Computed values

At the DD-r2SCANH level, Ag2Ga2SSe3 [C2] (+1.6% equibiaxial strain in (001)) shows a calculated Eg of 1.73 eV.

At the hybrid DFT (HSE06) level, TiIrCo2 [P4/mmm] shows a calculated Eg of 0.00 eV.

According to r2SCAN-L, Si2GeSn [R3m] (+2.4% equibiaxial strain in (0001)) has a calculated Eg of 0.00 eV.

At the GW (G0W0 from r2SCAN) level, NaAgCdSiO4 [I-4] shows a calculated Eg of 2.74 eV.

When AgAlO2 (Pna21) is measured, the band gap is 2.83 eV. According to hybrid DFT (HSE06), AgAlO2 [Pna21] has a calculated Eg of 2.40 eV.

According to SCAN+rVV10, Pt9MgAl2 [P-3m1] (lattice parameters set to Pt9Al2Ga values) has a calculated Eg of 0.00 eV.

At the HISS level, Ba2LaRuO6 [R-3] (remark: not the ground state) shows a calculated Eg of 3.22 eV.

When CrSi2 (P6222) at ambient pressure is measured, the band gap is 0.36 eV (single crystal, indirect, optical). According to evGW@r2SCAN, C40 CrSi2 (at 10 GPa) has a calculated Eg of 0.57 eV.